Simulation summary

At the DFT (LDA) level, BiMnO3 (space group Pm-3m) (remark: doubtful) shows a D(E) averaged from about 0.2 eV below to about 0.2 eV above EF of 0.232 states/eV per atom.

According to DFT-PBEsol, beta-Fe2PO5 (space group I41/amd) (+0.5% uniaxial strain along [110]) has an average volume per atom of 11.1 Å^3/atom. As measured, unstrained Fe2PO5 (I41/amd) has a volume of 11.13 Å³/atom (17 K, diffraction).

According to r2SCAN+D4, cubic perovskite LaAlO3 (+1.6% biaxial strain in the (001) plane, other dimensions held) has an effective mass of electrons of 0.55 m_0.

At the DFT-PBE level, Hf3SiO8 (space group Fmm2, no. 42) (on the lattice of Hf3TiO8) shows a calculated energy gap of 4.54 eV.

At the r2SCAN+rVV10 level, ordered In0.5Al0.5Sb (space group R3m, no. 160) (remark: doubtful: it includes the strain energy of another functional's geometry) shows a total energy with respect to the P-4m2-ordered phase of 7.244 meV per atom.

At the WC level, ordered Sn0.5Ge0.5 (space group P6_3mc, no. 186) shows a vt (polycrystal) of 2.403 km/s and a ΘD (elastic) of 258.2 K.

At the SCAN level, Rb2MgZnF6 (space group P4/mmm, no. 123) (+1.5% biaxial strain in the (001) plane) shows a calculated energy gap of 5.35 eV.

At the DFT-PBEsol level, AuCuSb (space group Pmm2, no. 25) (-0.5% biaxial strain in the (001) plane) shows an average volume per atom of 18.3 Å^3/atom.

At the PET-MAD-S 1.6 (machine-learned potential) level, Mg5Cd2O7 (space group I4/mmm) (-3% biaxial strain in the (001) plane) shows an average volume per atom of 10.3 Å^3/atom.

At the DFT (LDA) level, RhCu (space group Cmmm, no. 65) shows a D(E) averaged from about 0.2 eV below to about 0.2 eV above EF of 1.200 states/eV per atom and a mean carrier speed at the Fermi energy of 3.631 10⁵ m/s.

According to DFT-PBEsol, PtReTe4 (space group P2/m, no. 10) (remark: doubtful: it includes the strain energy of another functional's geometry) has a formation energy per atom of -0.04 eV per atom.

According to RPBE, AgAu2Ga (space group F-43m) (remark: without LO-TO splitting) has a maximum zone-center phonon frequency (no LO-TO splitting) of 123 cm^-1.

At the PET-OMat-S (machine-learned potential) level, Al4Hf3C6 (space group R-3m) (-0.75% biaxial strain in the (0001) plane) shows an average volume per atom of 11.9 Å^3/atom.

At the DFT-PBEsol level, scheelite-type KRuO4 (+3% biaxial strain in the (110) plane) (remark: doubtful: the average over energy may be far from the value at the Fermi level itself, and can even change the other way) shows a D(E) averaged from about 0.4 eV below to about 0.4 eV above EF of 0.540 states/eV per atom and a spin polarization near the Fermi level of 55.77 %.

According to MACE-MPA-0+D3(BJ) (machine-learned potential), ordered SnS1.75Se0.25 (space group R3m, no. 160) (+1.2% biaxial strain in the (0001) plane) has an average volume per atom of 23.5 Å^3/atom.

According to DFT-PBE, HfTaSi4 (space group Amm2) has a D(E) averaged from about 0.2 eV below to about 0.2 eV above EF of 0.439 states/eV per atom.

At the DFT-PBEsol level, LuBa2Cu3O6 (space group P4/mmm, no. 123) shows an average volume per atom of 14.2 Å^3/atom. As measured, LuBa2Cu3O6 (P4/mmm) has a volume of 14.55 Å³/atom (diffraction).

At the DFT-PBEsol level, LaLuSi2O7 (space group C2) (+4.5% shear strain between [100] and [010]) shows an elastic strain energy of 3.881 meV per atom and a σ_shear of 2.055 GPa.

At the DFT-PBE level, monoclinic In2Ge2O7 (at 6 GPa) shows a lattice parameter along the a axis of 6.670 Å, a cell length b of 8.788 Å, a unit-cell parameter c of 4.958 Å, a theoretical density of 5.681 g/cm3, an average nearest-neighbour interatomic distance of 1.831 Å and a minimum first-shell distance around Ge of 1.750 Å. Experiment gives In2Ge2O7 (C2/m) a = 6.647, b = 8.773, c = 4.918 Å (300 K, X-ray diffraction, on the paper's own axes).

According to DFT (LDA), Al3N2P (space group P3m1) has a D(E) averaged from about 0.2 eV below to about 0.2 eV above EF of 0.130 states/eV per atom.

According to DFT-PBE, BaCa3 (space group Fm-3m) (on the lattice of BaSr3) (remark: doubtful) has a D(E) averaged from about 0.2 eV below to about 0.2 eV above EF of 1.745 states/eV per atom and a mean carrier speed at the Fermi energy of 2.514 10⁵ m/s.

At the DFT (LDA) level, Sb2POI (space group P4/nmm, no. 129) shows a formation energy per atom of -0.65 eV per atom.

According to DFT-r2SCAN, Ga2AlAs2Sb (space group Imm2, no. 44) (+2.25% uniaxial strain along [100]) has a maximum first-shell Sb–neighbour separation r_max of 2.626 Å and an average lateral strain of -0.520 %.

At the DFT (LDA) level, CuCr2S4 (space group P2/m) shows a net magnetization of 0.72 μ_B/atom. As measured, CuCr2S4 (normal spinel, Fd-3m) has a saturation moment per atom of 0.654 μB.